Computed values

1. AgMgBeAlTe4 [Pc]: r²SCAN+rVV10 E_f -0.55 eV per atom
2. Pt3Cu4Be16Ge [P-43m]: r²SCAN E_f -0.32 eV per atom
3. Hf3ZrSi2 [Fmm2]: r²SCAN E_f -0.80 eV per atom
4. Hf2ZrN [P6_3/mmc]: r²SCAN E_f -0.96 eV per atom
5. Tl4ScIn3Se8 [R-3m]: r²SCAN+rVV10 E_f -0.84 eV per atom
6. Hf3Ge [P4_2/n]: r²SCAN E_f -0.52 eV per atom
7. DyTm3O6 [Ibca]: r²SCAN E_f -3.99 eV per atom
8. Ti16N15 [P4/mmm]: r²SCAN E_f -1.91 eV per atom
9. Ni5Pd4 [C2/m]: r²SCAN E_f 0.03 eV per atom
10. AlSi3C3N [P3m1]: HSE E_f -0.56 eV per atom
11. SrZn4Se5 [P2_13]: r²SCAN+rVV10 E_f -1.06 eV per atom
12. WN2 [P6422]: HSE E_f -0.13 eV per atom
13. hafnium titanate [C2/c]: r²SCAN E_f -3.56 eV per atom [lab value: HfTiO4 (orthorhombic alpha-PbO2 type, disordered, Pbcn): formation enthalpy -2034 kJ/mol (powder, 298 K, oxide-melt solution calorimetry with tabulated oxide enthalpies)]
14. Y2BiO [P4/nmm]: r²SCAN E_f -2.13 eV per atom
15. BaCaSiO4 [P2_12_12_1]: PBE0 E_f -3.13 eV per atom
16. Y2ThNi2 [C2/m]: r²SCAN E_f -0.32 eV per atom
17. titanium dioxide [Cmce]: r²SCAN E_f -3.30 eV per atom [lab value: TiO2 (orthorhombic): formation enthalpy -912 kJ/mol, or -3.15 eV/atom (293 K)]
18. Tl2SiO5 [C2/c]: r²SCAN E_f -1.60 eV per atom
19. K3Na3(BO3)2 [R-3c]: r²SCAN0 E_f -2.08 eV per atom
20. Hf6Ti4Ta2Pd16C [P4/mmm], no spin: r²SCAN E_f -0.69 eV per atom
21. Ba2La3Zn4 [I4/mmm]: r²SCAN+rVV10 E_f -0.24 eV per atom
22. ZnHfO3 [R-3]: r²SCAN E_f -2.82 eV per atom
23. CuAl3P2Se2 [P-4m2]: r²SCAN+rVV10 E_f -0.73 eV per atom
24. Pb18Ti5TeO36 [Cm]: r²SCAN+rVV10 E_f -1.65 eV per atom
25. KScOF2 [P4/mmm]: r²SCAN E_f -3.55 eV per atom
26. AgAu2V3O12 [C2/c]: r²SCAN+U E_f -1.38 eV per atom
27. Sr3SnO [P6_3/mmc]: HSE E_f -1.54 eV per atom
28. Co8Zn3Ge5 [Pm-3m]: r²SCAN E_f 0.00 eV per atom
29. Sc6Ni5 [Immm]: r²SCAN E_f -0.40 eV per atom
30. Y2Ir [Pnnm]: r²SCAN E_f -0.68 eV per atom
31. Ti6Sn2C5 [P-3m1]: r²SCAN E_f -0.82 eV per atom
32. Na22Ge8Se7 [P-3]: r²SCAN E_f -0.77 eV per atom